According to PET-OMat-S (machine-learned potential), orthorhombic WV<sub>3</sub>O<sub>8</sub> (space group Immm, No. 71) has a volume of 11.0 Å³ per atom. Experiment gives AgGaS2 (I-42d) a volume of 21.30 Å³/atom (diffraction). At the PET-OMat-S (machine-learned potential) level, tetragonal silver gallium sulfide (space group I4/mcm, No. 140) shows a volume of 20.6 Å³ per atom. At the DFT (PBEsol) level, orthorhombic BiCu<sub>6</sub>SbTe<sub>8</sub> (space group Amm2, No. 38) shows a volume of 27.5 Å³ per atom. At the MACE-MPA-0 (machine-learned potential) level, Co2Pd3Mn4 (space group C2/m) shows a volume of 13.8 Å³ per atom. At the DFT (PBEsol) level, cubic InRhZrMg (space group F-43m, No. 216) shows a volume of 17.6 Å³ per atom. At the r2SCAN meta-GGA level, CsK2Li3Se3O12 (space group Imm2) (remark: doubtful: the cell's symmetry or starting geometry may have kept it from a lower structure) shows a volume of 18.7 Å³ per atom. According to rVV10, W4Te3Se9 (space group P1) has a volume of 22.9 Å³ per atom. At the r2SCAN meta-GGA level, Ti3Nb3Ge4 (space group Amm2) shows a volume of 16.3 Å³ per atom. According to vdW-DF-cx, monoclinic SrBaGe<sub>4</sub>Sb<sub>4</sub> (space group P2/m, No. 10) has a volume of 29.4 Å³ per atom. According to DFT (PBEsol), monoclinic Ga<sub>5</sub>InP<sub>2</sub>As<sub>4</sub> (space group Pm, No. 6) has a volume of 22.6 Å³ per atom. At the SevenNet-l3i5 (machine-learned potential) level, monoclinic Zn<sub>2</sub>AgCu<sub>3</sub>Si<sub>2</sub>Te<sub>8</sub> (space group C2, No. 5) shows a volume of 28.0 Å³ per atom. At the DFT (PBEsol) level, orthorhombic Pd<sub>4</sub>TiSc<sub>3</sub> (space group Fmmm, No. 69) shows a volume of 16.9 Å³ per atom. At the PBEsol+D3(BJ) level, triclinic B<sub>5</sub>P<sub>2</sub>AsBi<sub>2</sub> (space group P1, No. 1) shows a volume of 14.6 Å³ per atom. According to PET-MAD-S 1.6 (machine-learned potential), tetragonal Ag<sub>2</sub>AuSiSe<sub>4</sub> (space group I-42m, No. 121) has a volume of 24.9 Å³ per atom. According to HSE06 hybrid DFT, monoclinic Zn<sub>4</sub>MgSe<sub>4</sub>Te (space group Cm, No. 8) has a volume of 24.9 Å³ per atom. According to SCAN+rVV10, monoclinic VMoS<sub>4</sub> (space group Cm, No. 8) has a volume of 17.5 Å³ per atom. According to r2SCAN meta-GGA, orthorhombic NbK<sub>3</sub>O<sub>2</sub>S<sub>2</sub> (space group Fmm2, No. 42) has a volume of 27.0 Å³ per atom. According to r2SCAN meta-GGA, tetragonal AgCu<sub>3</sub>Pt<sub>6</sub>W<sub>2</sub> (space group I4mm, No. 107) has a volume of 14.6 Å³ per atom. At the PET-OMAD-S (machine-learned potential) level, tetragonal InIr<sub>2</sub>Nb<sub>2</sub> (space group P4/mbm, No. 127) shows a volume of 17.2 Å³ per atom. At the DFT (PBEsol) level, orthorhombic NiCo<sub>3</sub>Pd<sub>2</sub>Ir<sub>2</sub>Si<sub>4</sub> (space group Fmm2, No. 42) shows a volume of 12.2 Å³ per atom. According to PET-MAD-S 1.6 (machine-learned potential), monoclinic GaZnMgAuCa (space group C2, No. 5) has a volume of 20.7 Å³ per atom. At the DFT (PBEsol) level, monoclinic CdZn<sub>2</sub>Mg<sub>2</sub>Se<sub>4</sub>Te (space group Cm, No. 8) shows a volume of 26.2 Å³ per atom. According to HSE06 hybrid DFT, tetragonal Mg<sub>2</sub>Pb<sub>10</sub>Te<sub>3</sub>Se<sub>6</sub>S<sub>3</sub> (space group I4/mmm, No. 139) has a volume of 29.0 Å³ per atom. Measurements on SbO2 (C2/c) find a volume of 12.66 Å³/atom (diffraction). According to GAM, β-antimony tetroxide (space group C2/c, No. 15) has a volume of 13.5 Å³ per atom.